Calculations on orthorhombic RhGaS in Pmn2_1 with rMS-RPBEl yield a calculated smallest direct gap of 0.562 eV. With HSE06, we obtain for Sn3Si3N8 in R-3m a calculated smallest direct gap of 3.119 eV. Calculations on tetragonal Al3PAs2 in I-4m2 (+2% (001) biaxial strain, out-of-plane dimension fixed) with TPSS yield a calculated smallest direct gap of 1.939 eV. With HISS+SOC, we obtain for tetragonal Ag2ZnPbSe4 in I-4 (constrained to the Ag2ZnGeSe4 lattice) a calculated smallest direct gap of 0.568 eV. Calculations on tetragonal LaZnPO in P4/nmm with r2SCAN0 yield a calculated smallest direct gap of 2.373 eV. In experiments on it, the band gap is 1.5 eV (approximate). Calculations on cubic SrPdF6 in Fm-3m (biaxial ε∥ = +3%, (001) plane) with HSE06 yield a calculated smallest direct gap of 4.422 eV, an energy relative to the unstrained cell of 11.11 meV/atom and a mean in-plane stress, positive in tension of 3.145 GPa. With HISS, we obtain for rhombohedral ordered AlAs0.8Sb0.2 in R3m a calculated smallest direct gap of 1.980 eV. With SOGGA, we obtain for KSrP in R-3m a calculated smallest direct gap of 0.820 eV. With HSE12s+SOC, we obtain for orthorhombic Zn2HfO4 in Imma a calculated smallest direct gap of 4.777 eV. With r²SCAN, we obtain for cubic HfAuAl in F-43m (biaxial ε∥ = -0.5%, (001) plane) a calculated smallest direct gap of 0.958 eV. Calculations on FrRb2Ag3Sb2 in R-3m with HSE06 yield a calculated smallest direct gap of 1.795 eV. Calculations on monoclinic ordered Mg0.5Cd0.25Hg0.25Se in Pm with DD-RSH-CAM yield a calculated smallest direct gap of 2.302 eV. Calculations on GaTaO4 in Pnc2 with HSE06 yield a calculated smallest direct gap of 5.276 eV. With SCAN0, we obtain for tetragonal ordered CdS0.25Se0.25Te0.5 in P-42m a calculated smallest direct gap of 2.075 eV. With HSE06, we obtain for zinc-blende GaN in F-43m a calculated smallest direct gap of 3.001 eV. As measured, GaN (F-43m) has a band gap of 3.3 eV (cubic). With r2SCAN+D3(BJ), we obtain for orthorhombic ordered Sc0.75In0.25N in Cmmm a calculated smallest direct gap of 1.163 eV. Calculations on cubic Ba2CdTeO6 in Fm-3m with r2SCAN0 yield a calculated smallest direct gap of 4.104 eV. Experiment gives Ba2CdTeO6 (I4/m) a band gap of 3.3 eV (powder, diffuse reflectance). With HSE06+D3(BJ), we obtain for CdI2-type HfS2 (-3% [11-20] uniaxial strain) a calculated smallest direct gap of 2.639 eV. Calculations on rhombohedral PbB2HfSe6 in R-3 with DD-RSH-CAM yield a calculated smallest direct gap of 1.976 eV. Calculations on cubic Sr3PbO4 in Pm-3m (constrained to the Sr3CaO4 lattice) with HSE06 yield a calculated smallest direct gap of 2.035 eV. Calculations on ScAl3N4 in Amm2 with WC yield a calculated smallest direct gap of 3.095 eV. Calculations on orthorhombic AuNCO in Cmcm (constrained to the AgNCO lattice) with evGW0@PBEsol yield a calculated smallest direct gap of 1.986 eV. With HLE17, we obtain for SrZrN2 in R-3m (+3.6% biaxial strain in the (0001) plane, other dimensions held) a calculated smallest direct gap of 1.302 eV. Calculations on trigonal ordered AlP0.5As0.5 in P3m1 with PBEsol yield a calculated smallest direct gap of 1.864 eV. With DD-r2SCANH+SOC, we obtain for rhombohedral Zn2TiSnO6 in R3 a calculated smallest direct gap of 5.311 eV. With HSE06, we obtain for orthorhombic Lu3TaO7 in C222_1 (constrained to the La3TaO7 lattice) a calculated smallest direct gap of 5.085 eV. With CAM-B3LYP, we obtain for cubic MgNbOsGa in F-43m a calculated smallest direct gap of 3.752 eV. Calculations on Y2O2S in C2/c (on the lattice of Bi2O2S) with PBE0 yield a calculated smallest direct gap of 3.941 eV. Calculations on monoclinic In2AlP2As in Cm with HSE06 yield a calculated smallest direct gap of 1.628 eV. Calculations on orthorhombic ordered Hf0.5Ti0.5O2 in Pmn2_1 (constrained to the HfZrO4 lattice) with HSE06 yield a calculated smallest direct gap of 2.760 eV. Calculations on orthorhombic Cs2AuAs in Cmcm (biaxial ε∥ = -1.5%, (001) plane) with HSE06 yield a calculated smallest direct gap of 1.627 eV. With evGW0@r2SCAN, we obtain for orthorhombic Au3NbSe2Te2 in Cmm2 a calculated smallest direct gap of 1.871 eV.